First-principles data

[r2SCAN] cubic K2MnF6: highest spin magnetic moment among all atomic sites = 2.781 Bohr magnetons
[PET-MAD-S 1.6 (machine-learned potential)] CdZnSeTe (R3m, no. 160), under biaxial strain of -1.6% in the (0001) plane (remark: without LO-TO splitting): highest Γ-point phonon frequency = 206 cm^-1
[PBE] CoNiAl2 (P4/mmm) (remark: doubtful): average band velocity magnitude at E_F = 4.525 10⁵ m/s
[r2SCAN] zinc-blende GeC (F-43m, no. 216), +3.6% strain applied along the [111] axis (remark: without LO-TO splitting): highest Γ-point phonon frequency = 666 cm^-1
[LAK] BaCaZr2O6 (P4/mmm): V/N = 14.7 Å³/atom
[GFN1-xTB (tight binding)] Ga3AlO6 (Cm, no. 8), +0.8% strain applied along the [010] axis: V/N = 11.1 Å³/atom
[PBE+D3] SrCdSi3 (I4mm, no. 107): formation energy from the elements = -0.08 eV atom⁻¹
[rigid-ion Morse (force field)] Mg5ZnO6 (P2/m, no. 10), -1.2% strain applied along the [001] axis: E_strained − E_unstrained = 1.117 meV atom⁻¹, σ (uniaxial, tension positive) = -3.162 GPa
[PBEsol] InGa2P3 (I-4m2, no. 119): calculated E_g^dir = 1.149 eV
[vdW-DF] TiVO4 (I-4m2): formation energy from the elements = -2.98 eV atom⁻¹
[PET-OMAD-S+D3(BJ) (machine-learned potential)] zinc-blende GaAs (remark: without LO-TO splitting): highest Γ-point phonon frequency = 267 cm^-1; vs measured: highest zone-centre phonon = 269 cm⁻¹ (far-infrared ellipsometry)
[PBE] HfZrTaN3 (P3m1, no. 156), at 10 GPa: relative change in volume ΔV/V_0 = -3.312 %